First-principles data

Hf$_3$S$_5$Se (space group P3m1), Zr$_{Hf}$ defect (site 3 of 3), substituted fraction x = 1/12 | r2SCAN+D3(BJ) | a-axis lattice constant: 3.644 Å | unit-cell parameter c: 17.76 Å | average distance from the impurity site to the 6 nearest atoms: 2.612 Å | volume change per atom: 0.154 %
EuY$_2$Se$_4$ (space group I-42d), Sr$_{Y}$ defect, substituted fraction x = 1/8 | DFT (PBE) | a-axis lattice constant: 8.892 Å | unit-cell parameter c: 8.845 Å | average distance from the impurity site to the 8 nearest atoms: 3.155 Å | volume change per atom: 1.613 %
ordered ZnSe$_{0.8}$Te$_{0.2}$ (space group I-4m2), Sb$_{Zn}$ defect (site 1 of 3), 10% Sb-doped | DFT (PBEsol) | a-axis lattice constant: 4.087 Å | unit-cell parameter c: 29.28 Å | average distance from the impurity site to the 4 nearest atoms: 2.897 Å | volume change per atom: 4.173 %
HfZrTi$_2$N$_4$ (space group C2/m) | DFT (r2SCAN) | a-axis lattice constant: 10.27 Å | unit-cell parameter b: 3.126 Å | unit-cell parameter c: 5.416 Å
Ag$_3$In$_4$Sb (space group Pm), Pb$_{Ag}$ defect (next to 1 Ag and 6 In), 16.7% Pb-doped | DFT (PBEsol) | a-axis lattice constant: 5.704 Å | unit-cell parameter b: 4.359 Å | unit-cell parameter c: 7.763 Å | average distance from the impurity site to the 7 nearest atoms: 3.140 Å | volume change per atom: 5.075 %
In$_2$GaAsSb$_2$ (space group P3m1), Si$_{Sb}$ defect (next to 1 Ga and 3 In), substituted fraction x = 1/12 | DFT (PBEsol) | a-axis lattice constant: 4.396 Å | unit-cell parameter c: 21.50 Å | average distance from the impurity site to the 4 nearest atoms: 2.510 Å | volume change per atom: -1.629 %
Li$_2$ZrWO$_6$ (space group R3) | DFT (PBE) | a-axis lattice constant: 5.223 Å | unit-cell parameter c: 14.03 Å
α-quartz GeO$_2$ | DFT (PBEsol) | a-axis lattice constant: 4.988 Å | unit-cell parameter c: 5.693 Å | crystal density: 4.249 g cm⁻³ | mean NN distance: 1.754 Å | minimum nearest-neighbour distance: 1.754 Å [lab value: a = 4.987, c = 5.652 Å (α-quartz type, 299 K), density = 4.228 g/cm³ (hexagonal, α-quartz type)]
Bi$_2$Te$_2$Se, two-dimensional structure, biaxial strain ε$_∥$ = -1% | DFT (PBEsol) | a-axis lattice constant: 4.220 Å | separation of the outermost nuclei along the surface normal: 7.290 Å
InP (space group Imm2), Sn$_{P}$ defect, -1.2% biaxial strain in the (110) plane, 1/16 doping | DFT (PBE) | a-axis lattice constant: 4.155 Å | unit-cell parameter b: 4.311 Å | unit-cell parameter c: 5.876 Å | average distance from the impurity site to the 4 nearest atoms: 2.739 Å | volume change per atom: 1.343 %
double perovskite Ba$_2$CaOsO$_6$, Cs$_{Ba}$ defect, substituted fraction x = 1/8 | DFT (PBEsol) (remark: not the ground state) | a-axis lattice constant: 8.337 Å | average distance from the impurity site to the 12 nearest atoms: 3.049 Å | volume change per atom: 0.544 %
Ga2AlAs3 (space group I-4m2), Ni substituting for Ga, 1 in 10 | DFT (PBE) | a-axis lattice constant: 4.053 Å | unit-cell parameter c: 17.22 Å | average distance from the impurity site to the 4 nearest atoms: 2.359 Å | volume change per atom: -1.146 %
NiAs-type ZrTe (space group P6$_3$/mmc) | DFT (PBEsol) | a-axis lattice constant: 3.691 Å | unit-cell parameter c: 7.864 Å | crystal density: 7.835 g cm⁻³ | mean NN distance: 2.899 Å | minimum nearest-neighbour distance: 2.899 Å [lab value: a = 3.962, c = 6.693 Å (diffraction)]
TiVRuC (space group P-3m1), Ir$_{Ru}$ defect, 12.5% Ir-doped | DFT (PBEsol) | a-axis lattice constant: 2.886 Å | unit-cell parameter c: 12.97 Å | average distance from the impurity site to the 12 nearest atoms: 2.773 Å | volume change per atom: 0.125 %
Ga$_7$As$_4$Sb$_3$ (space group R3) | DFT (PBE) | a-axis lattice constant: 11.13 Å | unit-cell parameter c: 10.33 Å
In5PAs4 (space group Cm) | DFT (PBEsol) | a-axis lattice constant: 7.406 Å | unit-cell parameter b: 4.278 Å | unit-cell parameter c: 17.66 Å